Calculated properties

RbSrBr₂I in No. 123 was studied in PBE, where its heat of formation equals -1.94 eV/atom. Within SevenNet-l3i5 (machine-learned potential), a 2D sheet of WMoTe₄ (+1.5% biaxial strain in its plane) is found to have an E_strained − E_unstrained of 3.771 meV per atom and a mean in-plane stress (σxx + σyy)/2 (negative in compression) of 1.031 N/m. A 2D sheet of CdMnCl₄ (+2% uniaxial strain in its plane, at right angles to a shortest lattice vector) was studied in PBEsol, where its net magnetic moment μ equals 0.83 μ_B/atom. NbMoAl10 in R-3 was studied in PET-OMat-S (machine-learned potential), where its elastic tensor component C44 equals 98.42 GPa, its ν (Hill average) equals 0.197, its polycrystalline longitudinal sound velocity equals 7.307 km s⁻¹, its shear sound speed (polycrystalline) equals 4.490 km s⁻¹ and its elastic Debye temperature θD equals 587.4 K. Within LDA, ZrHfO₄ in No. 4 is found to have a heat of formation of -3.96 eV/atom. Measurements on NaBr (Fm-3m) find a volume of 26.64 Å³/atom (diffraction). B2 sodium bromide was studied in PBE, where its volume per atom equals 26.1 Å³/atom. La₂ZrCo₁₀Ni₆ in No. 160 was studied in PBE, where its volume per atom equals 13.5 Å³/atom. Within PBE, MgCu₂Zn₂O₅ in No. 160 is found to have a density of states within about 0.2 eV of the Fermi energy of 0.632 states/eV per atom. Within GW (G₀W₀@PBE), CoAsP in No. 4 is found to have a calculated band gap of 0.88 eV. Within PBE, YInGeSiO7 in P1 (-1% biaxial strain in the (001) plane) is found to have a maximum first-shell bond length around germanium of 1.776 angstrom and an out-of-plane strain normal to (001) of 0.928 %. Experiment gives unstrained SiO2 (C2/c) a volume of 17.22 Å³/atom (diffraction). SiO2 in C2/c (+0.8% uniaxial strain along [001]) was studied in PET-MAD-S 1.6 (machine-learned potential), where its volume per atom equals 14.6 Å³/atom. Within SevenNet-l3i5 (machine-learned potential), In₂GaAlO₆ in No. 8 (-1.2% biaxial strain in the (100) plane) is found to have a volume per atom of 12.2 Å³/atom. Within PBE, GeSi₂N₄ in No. 11 is found to have a volume per atom of 11.3 Å³/atom. Within PBE+D3(BJ), a sheet of AsSbSTe2 (+3% biaxial strain in its plane) is found to have an electron effective mass of 0.09 m_0. BaSrZnO₃ in No. 44 was studied in PBEsol, where its volume per atom equals 16.2 Å³/atom. RbIn₂FeF₁₀ in No. 51 was studied in PBE+U, where its net magnetic moment μ equals 0.00 μ_B/atom. A 2D sheet of TaSnTe₄ was studied in r2SCAN, where its minimum optical phonon frequency ω_min at the Γ point (imaginary modes negative) equals -35.52 cm⁻¹. Within PBEsol, CsHgAs3O6 in R3 is found to have a direction-averaged hole mass mh (harmonic mean) of 0.926 m_0. Within LAK, CoPdSbAs in No. 25 (+2.4% biaxial strain in the (001) plane) is found to have a calculated band gap of 0.00 eV. Within PBEsol, AuInSn in No. 8 (+2% biaxial strain in the (001) plane) is found to have a density of states within about 0.2 eV of the Fermi energy of 0.331 states/eV per atom, an E_strained − E_unstrained of 5.560 meV per atom and a mean in-plane stress (negative in compression) of 1.834 GPa. KAg3Li4S4 in P-43m was studied in HSE06@PBE, where its calculated Eg (direct) equals 1.992 eV. GaAlBi₂ in No. 156 was studied in rSCAN (remark: doubtful: the k-mesh, or the interpolation on it, may be too coarse), where its density of states within about 0.2 eV of the Fermi energy equals 0.019 states/eV per atom. Within PBEsol, MgZn₅Se₃Te₃ in No. 156 is found to have a bulk elastic modulus of 53 GPa. MgAl2 in Fd-3m was studied in PBEsol (remark: without LO-TO splitting), where its highest Γ-point phonon frequency equals 440 cm⁻¹. Within CHGNet 0.3.0 (machine-learned potential), AlZr₂NbO₈ in No. 82 (-3% uniaxial strain along [001]) is found to have a volume per atom of 10.9 Å³/atom. Sc₃InAl₂N₆ in No. 99 was studied in PET-MAD-S 1.6 (machine-learned potential), where its heat of formation equals -1.47 eV/atom. Sn₃PtS₈ in No. 166 was studied in LDA, where its calculated Eg (direct) equals 0.866 eV. In the lab, BiSbO4 (C2/c) at ambient pressure shows a volume of 12.86 Å³/atom (293 K, diffraction). BiSbO4 in P-4m2 (at 5 GPa) was studied in LDA, where its volume per atom equals 12.3 Å³/atom. cadmium metastannate in No. 155 (-0.8% biaxial strain in the (11-20) plane) was studied in PBEsol (remark: doubtful), where its direction-averaged hole mass mh (harmonic mean) equals 1.604 m_0. In experiments on GeSe (Pnma), the volume is 22.57 Å³/atom (diffraction). Within PBEsol, rock-salt germanium monoselenide in No. 225 is found to have a volume per atom of 21.5 Å³/atom. Within r2SCAN+rVV10, ZrTiSe₃Te in No. 11 (remark: doubtful: it includes the strain energy of another functional's geometry) is found to have a heat of formation of -1.27 eV/atom. ZrV3O8 in C2/m (-1% uniaxial strain along [010]) was studied in PBEsol, where its net magnetic moment μ equals 0.25 μ_B/atom.